Computed values

compound & symmetry & case & method & calculated energy gap [eV] & measured \\
\hline
monoclinic Ti$_{3}$TaNb$_{2}$C$_{6}$ & P2/m, monoclinic & +4.5% shear deformation between [100] and [001] & PBEsol & 0.0 & - \\
InScN2 & P-4m2 & on the lattice of GaScN2 & HSE06 & 2.8 & - \\
Ga5PSb4 & I-4 & - & r2SCAN+D3(BJ) & 0.8 & - \\
CuAu-ordered GaAlN$_{2}$ & P-4m2, tetragonal & 12 GPa & GW (G0W0 from PBE) & 4.6 & - \\
trigonal TiPtSSe$_{3}$ & P3m1, trigonal & same cell size and shape as HfPtSSe$_{3}$ & r2SCAN+rVV10 & 0.0 & - \\
tetragonal GeSi$_{5}$N$_{8}$ & I-4, tetragonal & (100) biaxial strain, ε = +2.25% & HSE06@PBE & 4.8 & - \\
Sr2InTaO6 & C2/m & +2% biaxial strain in the (100) plane & PBEsol & 3.8 & unstrained Sr2InTaO6 (P21/c): band gap = 3.84 eV (powder, diffuse reflectance) \\
SnO2 & P3221 & - & PBE0@PBE & 4.0 & SnO2 (rutile, P42/mnm): band gap = 3.5 eV \\
monoclinic GeSi$_{3}$O$_{8}$ & P2/m, monoclinic & -2.4% [100] uniaxial strain, lateral dimensions fixed & HSE06@PBE & 6.3 & - \\
cubic LiH & Fm-3m, cubic & +2% [111] uniaxial strain, lateral dimensions fixed & GW (G0W0 from PBEsol) & 4.7 & - \\
cubic Na$_{3}$AsSe$_{3}$ & P2$_{1}$3, cubic & - & LDA & 1.9 & - \\
alpha-cristobalite SiO2 & P41212 & +2% biaxial strain in the (110) plane & HSE06 & 7.5 & unstrained SiO2 (amorphous, fused silica): band gap = 9.0 eV (298 K) \\